* Ta3N5 (space group Cmcm): vdW-DF-cx enthalpy of formation -1.2 eV per atom [expt.: formation enthalpy = -849.8 kJ/mol (powder, high-temperature oxide melt drop solution calorimetry)]
* chalcopyrite CuAlTe2: rev-vdW-DF2 a 6.065 Å, c 12.038 Å [expt.: a = 5.976, c = 11.8 Å (chalcopyrite, 298 K)]